Computed values

Crystal & Symmetry & System & Functional & Remark & Result & experiment \\
\hline
Mg3Zn2O5 & C2/m & +1.6% biaxial strain in the (001) plane & GLLB-SC & - & calculated band gap 4.50 eV & - \\
YSc2In3N6 & Cm & -2.4% biaxial strain in the (001) plane & PBE & doubtful & direction-averaged hole mass m_h (harmonic mean) 0.505 mₑ & - \\
LiC & Immm & - & GLLB-SC & - & calculated lowest direct bandgap 5.966 eV & - \\
rock-salt HfC & Fm-3m & +1% biaxial strain in the (001) plane & PBEsol & - & crystallographic density D_x 12.75 g/cm³; mean nearest-neighbour distance 2.293 angstrom; shortest center-to-vertex distance in the Hf coordination polyhedron 2.293 angstrom; longest Hf bond length in the first coordination shell 2.325 angstrom; out-of-plane strain normal to (001) -0.390 % & unstrained HfC (rock salt, Fm-3m): density 12.67 g/cm³ (theoretical density) \\
WMo3C4 & Pmm2 & +1.6% biaxial strain in the (001) plane & LDA & - & calculated band gap 0.00 eV & - \\
MoSeTe & Imm2 & Imm2 order with 65% unlike pairs & rev-vdW-DF2 & - & effective mass of electrons 0.56 mₑ & - \\
Sc2NbSbO8 & Cm & - & MACE-MPA-0 (machine-learned potential) & - & G_VRH 53.30 GPa; VRH-averaged elastic modulus E 142.6 GPa; Poisson's ratio ν_H in the Hill approximation 0.338; longitudinal wave velocity of the polycrystalline aggregate 7.163 km s⁻¹; shear sound speed (polycrystalline) 3.548 km s⁻¹; Debye temperature Θ_D from the average sound velocity 490.3 K & - \\
Ga5AlAs3Sb3 & R3 & - & PET-OMat-S (machine-learned potential) & - & bulk modulus K 49 GPa & - \\
MgPdF4 & Cmmm & +2% biaxial strain in the (010) plane, other dimensions held & PBE & - & electronic density of states near the Fermi level (within about 0.2 eV) 0.905 states/eV per atom; energy difference ΔE with respect to the unstrained lattice 6.338 meV atom⁻¹; mean biaxial stress (tension positive) 4.304 GPa & - \\
C & Fd-3m & - & PBE & - & crystallographic density D_x 3.502 g/cm³; mean nearest-neighbour distance 1.547 angstrom; a-axis length 3.572 angstrom; average distance from the C site to its 4 nearest neighbors 1.547 angstrom & density 3.52 g/cm³ (diamond, natural), a = 3.567 Å (diamond, 298 K, natural specimen, X-ray diffraction) \\
Bh CoPt & P-6m2 & at 8 GPa & LDA & - & net spin moment 1.07 μB per atom & CoPt (P4/mmm) at ambient pressure: net moment 1.2 μB/atom \\
B2 NiMn & Pm-3m & - & r2SCAN & - & V/N 12.5 Å³ per atom & volume 13.23 Å³/atom (diffraction) \\
Zr4S5Se3 & Cm & - & PBEsol & - & crystallographic density D_x 4.468 g/cm³; mean nearest-neighbour distance 2.580 angstrom; a-axis length 12.65 angstrom; unit cell dimension b 7.460 angstrom; c-axis lattice parameter 7.308 angstrom; conventional unit-cell parameter β 124.8 degrees & - \\
wurtzite CdTe & P63mc & -0.8% biaxial strain in the (0001) plane & SevenNet-l3i5+D3(BJ) (machine-learned potential) & without LO-TO splitting & highest-frequency Γ mode without LO–TO splitting 146 cm-1 & unstrained CdTe (F-43m): highest zone-centre phonon 141 cm⁻¹ (Raman scattering) \\
2H-GaP & - & - & PET-OMat-S (machine-learned potential) & - & G_VRH 47.27 GPa; VRH-averaged elastic modulus E 117.7 GPa; c11 144.7 GPa; c12 52.38 GPa; c13 30.84 GPa; c33 174.4 GPa & GaP (F-43m): shear modulus 56 GPa (polycrystal, 298 K), Young's modulus 140 GPa \\
TaMoS2Te2 & P-6m2 & +0.8% uniaxial strain along [0001] & vdW-DF-cx & - & electronic density of states near the Fermi level (within about 0.2 eV) 0.757 states/eV per atom; energy difference ΔE with respect to the unstrained lattice 0.124 meV atom⁻¹; uniaxial normal stress (compression negative) 0.424 GPa & - \\
In2SbAs & Ima2 & - & PBE & doubtful: it includes the strain energy of another functional's geometry & total energy with respect to the P-4m2-ordered phase 1.561 meV atom⁻¹ & - \\
ilmenite ZnSnO3 & - & - & SCAN & doubtful: it includes the strain energy of another functional's geometry & energy relative to the R32 phase -4.11 meV atom⁻¹ & - \\
BaSrHfTiO6 & F-43m & - & TPSS & - & V/N 13.4 Å³ per atom & - \\
rock-salt LiCl & - & at 6 GPa & LDA & - & direction-averaged hole mass m_h (harmonic mean) 1.068 mₑ & - \\
Ga2CS & P3m1 & - & LDA & - & calculated lowest direct bandgap 1.304 eV & - \\
Pb2ZnSe3 & P3m1 & - & rev-vdW-DF2 & doubtful: it includes the strain energy of another functional's geometry & formation enthalpy -0.43 eV/atom & - \\
ThRu2 & Fd-3m & -1% biaxial strain in the (001) plane & r2SCAN & - & V/N 18.5 Å³ per atom & unstrained ThRu2 (Fd-3m): volume 18.67 Å³/atom (diffraction) \\
GaBP2 & P-4m2 & - & AM05 & - & G_VRH 84.36 GPa; VRH-averaged elastic modulus E 203.5 GPa; c11 233.6 GPa; c12 32.85 GPa; c13 70.39 GPa & - \\
TaNbAsP & Imm2 & -0.5% biaxial strain in the (100) plane & SevenNet-0 (machine-learned potential) & - & V/N 16.9 Å³ per atom & - \\
NiF2 & - & 2D form & PBE & doubtful & EA 5.64 eV & - \\
In2GaSe3 & C2/m & - & LDA & - & V/N 24.2 Å³ per atom & - \\
CoAl & Pm-3m & on the lattice of IrAl & r2SCAN & - & electronic density of states near the Fermi level (within about 0.2 eV) 0.589 states/eV per atom; average Fermi velocity 4.393 10⁵ m/s; degree of spin polarisation around E_F 23.41 %; G_VRH 57.73 GPa; VRH-averaged elastic modulus E 125.8 GPa; c11 90.06 GPa & unstrained CoAl (Pm-3m): Young's modulus 300 GPa \\
Ge4S2SeTe & I-4m2 & at 4 GPa & PBE & - & a-axis length 5.559 angstrom; c-axis lattice parameter 11.03 angstrom; crystallographic density D_x 5.470 g/cm³; mean nearest-neighbour distance 2.672 angstrom; shortest center-to-vertex distance in the Se coordination polyhedron 2.784 angstrom; longest Se bond length in the first coordination shell 2.843 angstrom & - \\
CaTiMoO6 & P312 & - & PBEsol & - & effective mass of electrons 2.42 mₑ & - \\
Hf4Sn3 & P6/mmm & - & PET-OMat-S (machine-learned potential) & - & c44 42.71 GPa & - \\
Hf2Ti2N3 & R3m & - & LDA & - & electronic density of states near the Fermi level (within about 0.2 eV) 0.651 states/eV per atom; maximum local spin moment 0.000 μB & - \\